{"formula": "tetragonal Mg₂Pd", "sg": "I4/mmm", "xc": "optB86b-vdW", "volume [Å3/atom]": 17.7}
{"formula": "AgMgZnGaS4", "sg": "I-4", "xc": "r2SCAN+D4", "volume [Å3/atom]": 21.0}
{"formula": "MgAg2Sn", "sg": "P4/mmm", "xc": "SevenNet-l3i5 (machine-learned potential)", "volume [Å3/atom]": 20.3}
{"formula": "monoclinic ZrS₂Br₂", "sg": "C2/m", "xc": "LDA", "volume [Å3/atom]": 24.4}
{"formula": "rutile SnO2", "sg": "P42/mnm", "case": "+0.75% biaxial strain in the (100) plane", "xc": "PBEsol", "volume [Å3/atom]": 12.3, "experimental value": "unstrained SnO2 (P42/mnm): volume 11.92 Å³/atom (diffraction)"}
{"formula": "monoclinic Cu₂Al₂SeS₃", "sg": "C2", "xc": "HSE06", "volume [Å3/atom]": 19.4}
{"formula": "orthorhombic NbMo₂", "sg": "Cmcm", "xc": "PBEsol", "volume [Å3/atom]": 16.0}
{"formula": "trigonal Ca₃Cu₂Zn₂P₄", "sg": "P3̄m1", "case": "uniaxial [0001] strain of -3%", "xc": "r2SCAN+rVV10", "volume [Å3/atom]": 18.0, "experimental value": "unstrained Ca3Cu2Zn2P4 (P-3m1): volume 18.71 Å³/atom (diffraction)"}
{"formula": "monoclinic SbTe₂", "sg": "C2/m", "xc": "HSE06", "volume [Å3/atom]": 32.3}
{"formula": "triclinic NbTe₂Br₂", "sg": "P1̄", "case": "+1.5% isotropic strain within the (001) plane", "xc": "PET-OMat-S+D3(BJ) (machine-learned potential)", "volume [Å3/atom]": 28.8}
{"formula": "trigonal Ni₉InSb₂", "sg": "P3̄m1", "xc": "PBEsol", "volume [Å3/atom]": 12.4}
{"formula": "trigonal Pd₃Si₂", "sg": "P3̄m1", "xc": "LDA", "volume [Å3/atom]": 14.5}
{"formula": "orthorhombic Cu₃SeF₂", "sg": "Immm", "xc": "LDA", "volume [Å3/atom]": 12.7}
{"formula": "PdPtSn2S8", "sg": "P-1", "case": "+1.2% biaxial strain in the (100) plane", "xc": "rVV10", "volume [Å3/atom]": 21.7}
{"formula": "monoclinic CsTl₂TaO₄", "sg": "Cm", "xc": "HSE06", "volume [Å3/atom]": 24.4}
{"formula": "rhombohedral Ba₂NF", "sg": "R3̄m", "case": "at 6 gigapascals", "xc": "r²SCAN", "volume [Å3/atom]": 20.9}
{"formula": "orthorhombic GeSiC", "sg": "Imm2", "case": "uniaxial [100] strain of +3%", "xc": "PET-OMAD-S (machine-learned potential)", "volume [Å3/atom]": 14.3}
{"formula": "monoclinic BiInSb₂S₆", "sg": "Cm", "case": "at 4 gigapascals", "xc": "r2SCAN+D3(BJ)", "volume [Å3/atom]": 22.4}
{"formula": "orthorhombic ordered In₀.₂₅Al₀.₇₅P", "sg": "Amm2", "xc": "HSE06", "volume [Å3/atom]": 21.7}
{"formula": "orthorhombic Cu₂In₄BiSbTe₄", "sg": "C222", "xc": "r2SCAN+SOC", "volume [Å3/atom]": 32.5}
{"formula": "tetragonal Na₂MgSnSe₄", "sg": "I4̄", "case": "at 2 gigapascals", "xc": "r²SCAN", "volume [Å3/atom]": 26.6}
{"formula": "orthorhombic TaAgAl", "sg": "Imma", "xc": "PBEsol", "volume [Å3/atom]": 16.0}
{"formula": "rhombohedral In₃Ga₂B₂Bi₇", "sg": "R3m", "xc": "PBEsol", "volume [Å3/atom]": 30.9}
{"formula": "cubic PdAl", "sg": "P2₁3", "case": "-1% isotropic strain within the (001) plane", "xc": "r²SCAN", "volume [Å3/atom]": 14.2}